First-principles data

1. Cs2AgLaF6 (Fm-3m, No. 225): r2SCAN meta-GGA shear modulus 10 GPa, Young's modulus E 29 GPa
2. RuB (I4_1md, No. 109): r2SCAN meta-GGA shear modulus 181 GPa, Young's modulus E 458 GPa
3. C2F (P-3m1): r2SCAN+rVV10 shear modulus 90 GPa, Young's modulus E 219 GPa
4. Na2O2 (P6_3/mmc, No. 194): r2SCAN meta-GGA shear modulus 32 GPa, Young's modulus E 80 GPa
5. Co2Ni3Ga6 (P4/mmm, No. 123): r2SCAN meta-GGA shear modulus 72 GPa, Young's modulus E 187 GPa
6. half-Heusler TiRhSb (F-43m): r2SCAN+rVV10 shear modulus 63 GPa, Young's modulus E 167 GPa
7. RbMn3CrO8 (P-3m1, No. 164): r2SCAN+rVV10 shear modulus 31.1 GPa, Young's modulus E 79.4 GPa
8. NaOH (Pnma, No. 62): DFT (PBE) shear modulus 4.8 GPa, Young's modulus E 13 GPa
9. YCrRuB6 (Imm2), no spin: r2SCAN meta-GGA shear modulus 154 GPa, Young's modulus E 381 GPa
10. zircon-type PaSiO4: r2SCAN meta-GGA shear modulus 65 GPa, Young's modulus E 175 GPa
11. Nd2MoO6 (I4_1/acd, No. 142): r2SCAN+rVV10 shear modulus 54 GPa, Young's modulus E 140 GPa
12. Zr2SF (P63/mmc): DFT (PBE) shear modulus 19 GPa, Young's modulus E 52 GPa
13. CaCo4B4 (P4_2/n, No. 86): r2SCAN meta-GGA shear modulus 130 GPa, Young's modulus E 322 GPa
14. AgAuS (C2/m): r2SCAN+rVV10 shear modulus 9 GPa, Young's modulus E 25 GPa
15. CeCdF6 (P4_2/m, No. 84): r2SCAN+rVV10 shear modulus 31 GPa, Young's modulus E 81 GPa
16. ZrMoGe (Pnma, No. 62): r2SCAN meta-GGA shear modulus 97 GPa, Young's modulus E 246 GPa
17. V5ZnB4 (P4/m): DFT (PBE) shear modulus 180.7 GPa, Young's modulus E 432 GPa
18. half-Heusler HfCoSb (F-43m): r2SCAN meta-GGA shear modulus 92 GPa, Young's modulus E 229 GPa [lab value: Young's modulus = 192 GPa (sound velocities)]
19. DyMg3 (Fm-3m, No. 225): DFT (PBE) shear modulus 25 GPa, Young's modulus E 62 GPa
20. Y3PS3 (Pm-3m, No. 221): r2SCAN meta-GGA shear modulus 54 GPa, Young's modulus E 133 GPa
21. tetragonal MoSi2: r2SCAN meta-GGA shear modulus 196 GPa, Young's modulus E 454 GPa [lab value: shear modulus = 166.5 GPa (tetragonal, sample density 6.041 g/cm3, about 97% dense), Young's modulus = 406.9 GPa (ceramic, about 5% porosity)]
22. TaNiB (Pnma): r2SCAN meta-GGA shear modulus 186.7 GPa, Young's modulus E 461 GPa
23. Nb2VCoP2 (Pmc2_1, No. 26): r2SCAN meta-GGA shear modulus 119 GPa, Young's modulus E 305 GPa
24. LaNiGa (Pnma, No. 62): r2SCAN meta-GGA shear modulus 27 GPa, Young's modulus E 72 GPa